DFT results

Crystal & Symmetry & System & Functional & Volume [Å³ per atom] & experiment \\
\hline
4H-SiC & - & - & r2SCAN+D3(BJ) & 10.2 & SiC (R3m): volume 10.35 Å³/atom (diffraction) \\
cubic RuCo & No. 221 & - & DFT (PBE) & 12.5 & - \\
rhombohedral Ga$_2$TeS & No. 166 & - & DFT (PBEsol) & 20.8 & - \\
L21 GaMnNi$_2$ & - & - & DFT (PBE) & 12.2 & - \\
tetragonal NiAuO$_2$ & No. 115 & - & PET-OMat-S (machine-learned potential) & 13.0 & - \\
tetragonal Mg$_2$SiO$_4$ & No. 139 & - & rigid-ion Morse (force field) & 9.6 & Mg2SiO4 (Pnma): volume 10.31 Å³/atom (77 K, diffraction) \\
trigonal GaInP$_2$ & No. 156 & - & DFT (PBEsol) & 22.7 & - \\
monoclinic AlGaAg$_2$O$_4$ & No. 12 & at 5 GPa & PET-OMAD-S+D3(BJ) (machine-learned potential) & 10.3 & - \\